First-principles data

Compound & Space group & experiment & Functional & Remark & Calculated energy band gap [eV] \\
\hline
GdLiO2 & Pnma & - & DFT-HSE06 & - & 5.96 \\
Y2NiAu & Amm2 & - & DFT-r2SCAN & - & 0.00 \\
Zn5SeS4 & I-4 & - & DFT-HSE06 & - & 3.06 \\
CsNO3 & Pmmn & - & DFT-HSE06 & - & 5.21 \\
ScPrO3 & Pnma & band gap = 4.74 eV & DD-RSH-CAM & 4f levels left out & 7.41 \\
SrGeO3 & R-3 & SrGeO3 (cubic perovskite, Pm-3m): band gap = 2.7 eV & DFT-HSE06 & - & 5.29 \\
luzonite Cu3AsS4 & - & band gap = 1.2 eV & DFT-HSE06 & - & 0.72 \\
PbS2 & P-3m1 & - & HSE06+D3 & - & 0.84 \\
SnPbTe2 & R-3m & - & r2SCAN+rVV10 & - & 0.54 \\
Zn3AuSr4 & Pmm2 & - & DFT-r2SCAN & - & 0.00 \\
Ca3Al2O6 & P1 & - & DD-RSH-CAM & - & 7.35 \\
scheelite-type ReNaO4 & - & - & DD-RSH-CAM with spin-orbit coupling & - & 7.05 \\
cryolite-type YK3F6 & P21/c & - & r2SCAN0 & - & 9.98 \\
Zr6Cu7Zn16 & Fm-3m & - & DFT-r2SCAN & - & 0.00 \\
EuB2S4 & P21/c & - & DFT-HSE06 & - & 2.93 \\
MgSb2O4 & P42/mbc & - & DFT-HSE06 & - & 3.42 \\